* AlZn3 (I4/mmm, tetragonal): PBEsol lowest zone-center optical phonon frequency (negative if imaginary) 113.0 cm-1, phonon resistivity ρ_ph perpendicular to c at T = 300 K 4.101 μΩ-cm, e-ph resistivity at 300 K (I ∥ c) 4.401 μΩ-cm, λ_e-ph 0.491, electronic mean free path at T = 300 K 14.33 nm
* SnAg4Ni (C2/m, monoclinic): MACE-MPA-0 (machine-learned potential) (remark: doubtful: it relaxed to a cell whose proportions differ from the given one's by over 8%) Hill-averaged shear modulus G_H 20.84 GPa, Young's modulus (Voigt–Reuss–Hill average) 57.58 GPa, ν (Hill average) 0.382, longitudinal wave velocity of the polycrystalline aggregate 3.365 km/s, transverse elastic wave velocity in the polycrystal 1.473 km/s, Debye temperature from elastic constants 190.6 K
* CoFe2B2 (P2/m, monoclinic): LDA DOS near E_F (about ±0.4 eV) 1.032 states/eV per atom, spin polarization near the Fermi level -48.65 %, largest atomic spin magnetic moment 1.565 μB
* GeSb2Se4 (R-3m, rhombohedral): LDA mean atomic volume 24.3 A^3/atom
* Ge4PbC3 (P3m1, trigonal), lattice parameters set to Ge4SnC3 values: LAK (remark: doubtful) DOS near E_F (about ±0.2 eV) 0.209 states/eV per atom
* FeTaF6 (Fm-3m), +2% uniaxial strain along [001], other dimensions held: r²SCAN (remark: doubtful: the run may have ended in a false, metastable or unconverged electronic or spin state) lowest zone-center optical phonon frequency (negative if imaginary) -517.4 cm-1
* CdMgSe2 (P21/m, monoclinic): PBEsol mean atomic volume 24.2 A^3/atom
* LuHBrI (P63mc, hexagonal): vdW-DF hole effective mass (harmonic mean over directions) 1.066 m_e
* Al3Mg (Fmmm, orthorhombic): TM mean atomic volume 17.0 A^3/atom
* Ga2SrS4 (I422, tetragonal): PBEsol mean atomic volume 22.9 A^3/atom
* B3N2As (I-4m2, tetragonal): GFN1-xTB (tight binding) mean atomic volume 8.2 A^3/atom
* β-cristobalite SiO2 (I-42d), +4.5% biaxial strain in the (100) plane, other dimensions held: non-SCC DFTB (tight binding) E_strain 21.87 meV per atom, average in-plane stress (tensile positive) 5.423 GPa
* Cs3SO4F (P-43m): vdW-DF3-opt2 lowest zone-center optical phonon frequency (negative if imaginary) -37.23 cm-1
* NbAlO4 (Pnc2, orthorhombic), uniaxial [100] strain of +0.8%: PBEsol (remark: without LO-TO splitting) top zone-centre optical mode 862 cm-1
* AgIrCaBaN (Imma, orthorhombic): HISS+SOC DOS near E_F (about ±0.2 eV) 0.396 states/eV per atom
* Pd4S3O (I-42m, tetragonal): PET-OMAD-S (machine-learned potential) Hill-averaged shear modulus G_H 20.17 GPa, Young's modulus (Voigt–Reuss–Hill average) 57.09 GPa, frequency of the highest optical mode at Γ in the computed cell 445.2 cm-1, ΔH_mix relative to PdO (P42/mmc) and PdS (P42/mmc) 34.98 meV per atom, ν (Hill average) 0.415, longitudinal wave velocity of the polycrystalline aggregate 4.542 km/s
* HgBe3S4 (P-43m, cubic): PBEsol static ε_r 9.8
* SrBa2Cl6 (P-62m, hexagonal): PBE0-1/3+SOC theoretical smallest valence-to-conduction band gap at the same k-point 7.053 eV
* GaLiSeS (I212121, orthorhombic): SevenNet-l3i5 (machine-learned potential) lowest zone-center optical phonon frequency (negative if imaginary) 80.68 cm-1
* In2Ti2N (R-3m, rhombohedral): PET-MAD-S 1.6 (machine-learned potential) K_0 107 GPa
* RuB2 (Pmmn): vdW-DF-cx mean atomic volume 8.9 A^3/atom [lab value: volume = 8.97 Å³/atom (diffraction)]
* SnLa2Se (R-3m, rhombohedral): PBEsol direction-averaged ρλ 43.90 10⁻¹⁶ Ω m², bulk resistivity × MFP, basal plane 36.02 10⁻¹⁶ Ω m², c-axis resistivity–mean free path product 77.98 10⁻¹⁶ Ω m², ν (Hill average) 0.317, longitudinal wave velocity of the polycrystalline aggregate 3.780 km/s, transverse elastic wave velocity in the polycrystal 1.958 km/s
* Rb2GeClBr3 (Immm): MACE-MPA-0 (machine-learned potential) (remark: without LO-TO splitting) top zone-centre optical mode 117 cm-1
* Ca2Na2AsP (P-4m2, tetragonal): HLE16 ε_∞ (isotropic average) 5.045, isotropically averaged refractive index n(λ → ∞) 2.246, linear birefringence (e-ray index minus o-ray index) 0.000